Computed values

HSE06 gives SrZrO2 in R3m, No. 160 a calculated E_gap of 0.88 eV. PBE predicts that Ta3TiSi4 in Fmmm has a calculated E_gap of 0.00 eV. PBE gives a film, in (100) orientation, of hafnia (HfO2) (thickness ~10 Å, Se replacing the outermost O atoms) a calculated E_gap of 0.85 eV. LDA predicts that HfNbC2 in P-6m2, No. 187 has a calculated E_gap of 0.00 eV. HSEsol predicts that a 2D sheet of CdI2-type tin diselenide (N = 3 layers) has a calculated E_gap of 1.20 eV. In experiments on SnSe2 (P-3m1), the band gap is 1.0 eV (n-type). PBEsol+U predicts that MgVPO6 in Cm, No. 8 has a calculated E_gap of 2.40 eV. r2SCAN gives a (11-20)-oriented Pb4CdSTe4 surface in R3m, No. 160 (4.4 Å thick) a calculated E_gap of 1.52 eV. HSE06 gives Sb4SeS3Te2 in Pm, No. 6 a calculated E_gap of 0.86 eV. r2SCAN predicts that the (110) surface of TiTaO4 in I41md (9.5 Å film) has a calculated E_gap of 0.29 eV. PBE predicts that the (11-20) facet of zinc silicon nitride (ZnSiN2) in R-3m, No. 166 (8.5 Å thick) has a calculated E_gap of 1.25 eV. LDA gives PbBrI in P3m1, No. 156 a calculated E_gap of 2.06 eV. HSE06@PBE gives the (0001) surface of alpha-Ga2O3 in R-3c (6.8 Å film) a calculated E_gap of 4.53 eV. In experiments on bulk Ga2O3 (α, corundum, R-3c), the band gap is 5.1 eV. GLLB-SC gives a sheet of alpha-GeSe in Pnma (2 layers) a calculated E_gap of 1.73 eV. Experimentally, GeSe (Pnma) has a band gap of 1.26 eV (nanostructure, 4 layers, diffuse reflectance). LDA (VWN) gives a 2D sheet of Al2PbGeI2 in P3m1, No. 156 (1-layer slab) a calculated E_gap of 0.00 eV. PBE+D3(BJ) gives a sheet of ScSbSe2Te in R3m (1 layer) a calculated E_gap of 1.19 eV. HSE06 gives a sheet of PtS2 in P-3m1 (1 layer) a calculated E_gap of 2.73 eV. Measurements on PtS2 (1T layered, P-3m1) find a band gap of 1.03 eV (few layers, film, 3.8 nm, 77 K, STS).